Simulation summary

compound & space group & case & theory & volume [Å³ per atom] & measured \\
\hline
Zr$_{2}$TiC$_{3}$ & Immm & - & PET-MAD-S 1.6 (machine-learned potential) & 12 & - \\
FrKBr$_{2}$ & R$\bar{3}$m & - & r2SCAN & 43 & - \\
HgSb$_{2}$Se$_{2}$Cl$_{2}$ & C2/m & ε$_{biax}$ = +2.4% in the (001) plane & PBEsol & 28 & - \\
Sn$_{3}$Ge$_{3}$Si$_{2}$ & R3m & - & HSE06 & 26 & - \\
Ir5Al4Ge & P4/mmm & -1% uniaxial strain along [110] & HSE06 & 14 & - \\
Ga$_{2}$Al$_{2}$BAs$_{5}$ & R3m & ε$_{biax}$ = +1.5% in the (10$\bar{1}$0) plane & r2SCAN & 22 & - \\
Ca$_{4}$H$_{3}$F$_{5}$ & P$\bar{4}$3m & - & PBEsol & 13 & - \\
GaAl$_{4}$PAs$_{4}$ & Imm2 & at a pressure of 3 GPa & r2SCAN+D3(BJ)-ATM+SOC & 21 & - \\
MgPbSn$_{4}$Se$_{6}$ & P2/m & - & SevenNet-l3i5 (machine-learned potential) & 27 & - \\
BiCuSeO & P4/nmm & at a pressure of 12 GPa & PET-OMAD-S (machine-learned potential) & 15 & - \\
Te$_{2}$Se & R3m & - & PET-MAD-S 1.6+D3(BJ) (machine-learned potential) & 31 & - \\
mercury sulfide (HgS) & R3m & - & PET-OMat-S+D3(BJ) (machine-learned potential) & 26 & HgS (F-43m): volume = 25.05 Å³/atom (diffraction) \\